{"formula": "YLuPt2Sb2", "sg": "P-4m2", "xc": "HSE03", "calculated band gap [eV]": 0.64}
{"formula": "marcasite-type ruthenium diarsenide", "lab value": "optical gap = 0.8 eV (powder, 295 K, approximate, diffuse reflectance)", "xc": "vdW-DF-cx", "calculated band gap [eV]": 0.44}
{"formula": "rhombohedral aluminium trifluoride", "lab value": "band gap = 11.0 eV (approximate value)", "xc": "HSE06@PBE", "calculated band gap [eV]": 10.28}
{"formula": "zinc-blende gallium monophosphide", "lab value": "band gap = 2.24 eV (sphalerite, 298 K)", "xc": "HSE06@PBE", "calculated band gap [eV]": 2.25}
{"formula": "zinc-blende AlP", "sg": "F-43m", "case": "+1% uniaxial strain along [001]", "lab value": "unstrained AlP (zincblende, F-43m): band gap = 2.42 eV (300 K, indirect)", "xc": "HSE06@PBE", "calculated band gap [eV]": 2.27}
{"formula": "C15 TaV2", "sg": "Fd-3m", "case": "ε_biax = +1% in the (001) plane", "lab value": "unstrained TaV2 (C-15, Fd-3m): band gap = 0 eV (a metal, no gap)", "xc": "LDA", "calculated band gap [eV]": 0.00}
{"formula": "Nowotny–Juza lithium zinc phosphide", "case": "under uniaxial strain of -1.5% in the [111] direction", "lab value": "unstrained LiZnP (F-43m): band gap = 2.12 eV (95 K)", "xc": "HSE06@PBE", "calculated band gap [eV]": 1.84}
{"formula": "LiPtAl2", "sg": "Fm-3m", "xc": "r2SCAN", "calculated band gap [eV]": 0.00}
{"formula": "stishovite (silicon(IV) oxide)", "sg": "P42/mnm", "case": "under uniaxial strain of -2% in the [110] direction", "lab value": "unstrained SiO2 (P42/mnm): optical gap = 8.75 eV (single crystal, 290 K, optical absorption threshold)", "xc": "GW (G0W0@PBE)", "calculated band gap [eV]": 8.38}
{"formula": "anatase (titanium(IV) oxide)", "case": "pressure: 5 GPa", "lab value": "TiO2 (anatase, I41/amd) at ambient pressure: band gap = 3.2 eV", "xc": "r2SCAN", "calculated band gap [eV]": 2.52}
{"formula": "NaYS2", "sg": "R-3m", "lab value": "NaYS2 (R-3m): band gap = 4.01 eV (doped, band edge in photoluminescence excitation)", "xc": "GW (G0W0@PBE)", "calculated band gap [eV]": 3.66}
{"formula": "cubic barium difluoride", "sg": "Fm-3m", "lab value": "band gap = 10.6 eV (probably a direct gap, at 298 K, by two-photon absorption)", "xc": "HSE06", "calculated band gap [eV]": 8.84}